Compound; Symmetry; System; Functional; Remark; Result; measured
B4PAsSb2; I-42m; -1.5% biaxial strain in the (001) plane; r²SCAN; -; "elastic strain energy 6.148 meV atom⁻¹; mean biaxial stress (tension positive) -4.359 GPa"; -
trigonal LiTlRuH₆; #149; -; LDA; -; harmonic average of the effective mass of holes over crystal directions 0.435 m₀; -
monoclinic ordered InAs₀.₂₅P₀.₇₅; #8; -; GFN1-xTB (tight binding); -; softest optical mode frequency at q = 0 (negative if unstable) 33.10 cm-1; -
MgAcGeBr; R-3m; at 1 GPa; HSE06+D3(BJ); -; calculated smallest direct gap 1.495 eV; -
tetragonal Zr₂Mg; #139; -; r²SCAN; -; "in-plane ρλ product 14.49 10⁻¹⁶ Ω m²; ρλ product along [001] 28.85 10⁻¹⁶ Ω m²"; -
NaLiSrSiO4; I-4; -; r²SCAN+D4; -; calculated bandgap energy 5.43 eV; -
monoclinic TaSi₄C₃Ge₂; #8; -; r²SCAN+rVV10; -; volume 14.2 Å³/atom; -
gamma-P3N5; Imm2; -; PBEsol on HSE06 bands with spin–orbit coupling; doubtful; "direction-averaged μe at 300 K 45.29 cm² V⁻¹ s⁻¹; electron mobility along the stress direction at 300 K 57.95 cm² V⁻¹ s⁻¹; mean electron mobility transverse to the applied stress at 300 K 38.97 cm² V⁻¹ s⁻¹; hole mobility μh at 300 K (averaged over directions) 33.74 cm² V⁻¹ s⁻¹; average hole mobility perpendicular to the stress at 300 K 43.72 cm² V⁻¹ s⁻¹"; -
Mg2Pd2Al; Immm; +1.5% uniaxial strain along [001]; GGA-PBEsol; without LO-TO splitting; highest optical phonon frequency at Γ 379 cm-1; -
MgZn4SeTe4; R3m; -; AM05; -; average electron effective mass 0.11 m₀; -
hexagonal KBrF₂; #194; -; GGA-PBEsol; -; volume 23.8 Å³/atom; -
Mg2ZrO4; Pbam; -; r²SCAN+D3(BJ); -; formation energy per atom -3.23 eV/atom; -
tetragonal MnFe₂Co₃; #123; -; HISS; -; "N(E) within ~0.2 eV of EF 0.202 states/eV per atom; spin polarization P close to the Fermi level -5.95 %; Hill shear modulus 124.3 GPa; aggregate Young's modulus Y (VRH) 286.6 GPa; elastic modulus C11 267.7 GPa; elastic modulus C12 79.70 GPa"; -
rhombohedral Sr₂CdCu; #160; -; r²SCAN; -; electrical resistivity at 300 K 17.3 μΩ·cm; -
tetragonal ScPtCu; #107; -; HSE06; -; "N(E) within ~0.2 eV of EF 0.420 states/eV per atom; ⟨vF⟩ 5.375 10⁵ m/s"; -
orthorhombic MgIr₃; #44; under biaxial strain of -1.5% in the (001) plane; HSEsol; -; "N(E) within ~0.2 eV of EF 0.330 states/eV per atom; ⟨vF⟩ 7.552 10⁵ m/s; elastic strain energy 11.93 meV atom⁻¹; mean biaxial stress (tension positive) -9.389 GPa"; -
orthorhombic VRh; #51; -; HSE06; -; "N(E) within ~0.2 eV of EF 0.725 states/eV per atom; ⟨vF⟩ 4.391 10⁵ m/s"; -
trigonal BaSi2; P-3m1; -; r²SCAN; -; "N(E) within ~0.2 eV of EF 0.284 states/eV per atom; ⟨vF⟩ 5.646 10⁵ m/s"; -
cubic In₄BiSb₃; #215; +1.6% uniaxial deformation along [001]; optB88-vdW; -; "elastic strain energy 0.775 meV atom⁻¹; uniaxial stress (+ tensile, − compressive) 0.450 GPa"; -
LaZrAu2Ge2; P-3m1; -; HSE06; -; softest optical mode frequency at q = 0 (negative if unstable) -33.76 cm-1; -
tetragonal Cs₂NaAlBr₅F; #107; -; HSE06; -; calculated bandgap energy 4.04 eV; -
rhombohedral Ni₃Se₄O₂; #146; -; optB88-vdW; doubtful: it includes the strain energy of another functional's geometry; formation energy per atom -0.32 eV/atom; -
Co4HfZrGe4; Cmmm; -; PBEsol+DMFT; -; "long-time d-shell moment in the paramagnet (maximum over sites) 0.186 μB; largest instantaneous d-electron local moment 1.389 μB; quasi-particle mass in units of the bare band mass 1.319"; -
trigonal ZnCd₅Se₂Te₄; #156; -; r²SCAN; -; volume 31.9 Å³/atom; -
monoclinic GaB₃Sb₂As₂; #8; -; r²SCAN; -; "unit cell dimension a 12.22 angstrom; cell length b 3.681 angstrom; c-axis length 6.511 angstrom; calculated density 5.701 g/cm3; average nearest-neighbor distance 2.193 angstrom; lattice parameter β (conventional cell) 99.81 degrees"; -
tetragonal Ta₃W₂Mo; #123; -; SevenNet-l3i5 (machine-learned potential); -; bulk modulus B 252 GPa; -
rhombohedral Ta₂V₃W; #166; -; OFR2; -; N(E) within ~0.2 eV of EF 0.582 states/eV per atom; -
orthorhombic InGaO₃; #36; +1.5% uniaxial deformation along [100]; MACE-MPA-0+D3(BJ) (machine-learned potential); -; volume 12.8 Å³/atom; unstrained InGaO3 (P63/mmc): volume = 11.42 Å³/atom (diffraction)
Ga2SbTe2Se2; Cm; -; PET-MAD-S 1.6 (machine-learned potential); doubtful: the cell and its end members may not have kept one structure; E_mix (ref. Ga₂SbSe₄ and Ga₂SbTe₄, both I4/m) 4.285 meV atom⁻¹; -
trigonal TaW₂MoP₄; #156; -; GGA-PBEsol; -; volume 14.5 Å³/atom; -
tetragonal ordered Na₁.₅Li₀.₅Se; #115; -; r²SCAN; -; average electron effective mass 0.27 m₀; -
orthorhombic ordered In₀.₂₅Ga₀.₇₅Sb; #25; -; mBJ; -; calculated bandgap energy 0.55 eV; In0.25Ga0.75Sb (alloy, F-43m): band gap = 0.5 eV (polycrystal, 300 K, electrical and optical)